First-principles data

Ta₂IrAl₃ (space group P6₃/mmc)
functional: hybrid DFT (HSE06)
remark: without LO-TO splitting
highest-frequency Γ mode without LO–TO splitting: 543 cm-1

Hf₃NbCN₃ (space group Pmm2)
functional: DFT (PBEsol)
remark: without LO-TO splitting
highest-frequency Γ mode without LO–TO splitting: 639 cm-1

Lu4Cu4O4SSe3 (space group P4mm)
functional: DFT (r2SCAN)
frequency of the lowest Γ-point optical mode (negative values denote imaginary frequencies): 42.79 cm-1

manganese disulfide (MnS₂) (space group R3̄m), +3.6% isotropic strain within the (0001) plane
functional: r²SCAN+rVV10
remark: without LO-TO splitting
highest-frequency Γ mode without LO–TO splitting: 358 cm-1
experiment: unstrained MnS2 (pyrite, Pa-3): highest zone-centre phonon 480 cm⁻¹ (powder, Raman scattering in diamond anvil cell)

Ta₃Pt (space group Pm3̄n)
functional: PET-MAD-S 1.6 (machine-learned potential)
bulk modulus B: 182 GPa

Hf4CF3 (space group Pm-3m)
functional: DFT (r2SCAN)
D(E) averaged from about 0.2 eV below to about 0.2 eV above E_F: 0.515 states/eV per atom

MgCd₂HgTe₄ (space group P4̄2m)
functional: HISS
theoretical band gap: 1.79 eV

Mg3MnSe2Te2 (space group R3m)
functional: hybrid DFT (HSE06)
remark: not the ground state
theoretical density: 3.778 g/cc
mean distance to the closest neighbouring atom: 2.645 Å
a: 4.376 Å
lattice constant c: 43.01 Å
mean bond length between the Mn site and its 4 nearest neighbours: 2.739 Å

Zr₂TiNi (space group P4mm)
functional: HSEsol
theoretical band gap: 0.00 eV

In2Ga2PSb3 (space group P3m1), +0.8% uniaxial strain along [0001]
functional: DFT (PBEsol)
frequency of the lowest Γ-point optical mode (negative values denote imaginary frequencies): 26.91 cm-1

BaCa3SbTe2Cl (space group Immm)
functional: DFT (r2SCAN)
harmonic mean of the directional hole effective masses: 0.359 m₀

gallium niobate (GaNbO₄) (space group P2/c)
functional: DFT (LDA)
frequency of the lowest Γ-point optical mode (negative values denote imaginary frequencies): 137.4 cm-1

InGa₃PSb₃ (space group P3m1), -3% axial strain along [11̄00] at fixed cross-section
functional: hybrid DFT (HSE06)
remark: doubtful
theoretical band gap: 0.23 eV

NiAuIn₄ (space group P4/mmm)
functional: OFR2
D(E) averaged from about 0.2 eV below to about 0.2 eV above E_F: 0.379 states/eV per atom

RhSn₂ (space group Fm3̄m)
functional: DFT (r2SCAN)
λ_ep: 0.469
mean free path l_e of conduction electrons at 300 K: 9.340 nm

HfTeH₂ (space group R3̄m)
functional: SCAN+rVV10
formation enthalpy: -0.59 eV atom⁻¹

Ba₂La₄SO₇ (space group R3m)
functional: hybrid DFT (HSE06)
frequency of the lowest Γ-point optical mode (negative values denote imaginary frequencies): 52.86 cm-1

tantalum phosphide (TaP) (space group I4₁md), -0.8% isotropic strain within the (001) plane
functional: DFT (r2SCAN)
strain energy: 2.510 meV/atom
mean biaxial stress (tension positive): -3.200 GPa

InGa₂AlP₄ (space group P4̄2m), +1% isotropic strain within the (001) plane
functional: DD-r²SCANH
theoretical band gap: 2.12 eV

LaPtInGa2 (space group F222)
functional: MS-PBEl
atomic volume: 20.7 Å³/atom

CsRbH₄P₂ (space group Pm)
functional: DFT (LDA)
formation enthalpy: -0.37 eV atom⁻¹

CdPb₃Se₃Te (space group R3m)
functional: DFT (PBEsol)
C13: 15.05 GPa
C33: 20.01 GPa
C44: 12.53 GPa
Poisson's ratio ν_H in the Hill approximation: 0.333
longitudinal acoustic velocity (polycrystalline average): 2.320 km/s
transverse sound velocity v_t of the polycrystalline aggregate: 1.160 km/s

Ba3SnS4 (space group Pmm2)
functional: AM05
bulk modulus B: 44 GPa

BaMn₂P₂O (space group P4/mmm)
functional: AM05
net spin moment: 0.00 Bohr magnetons per atom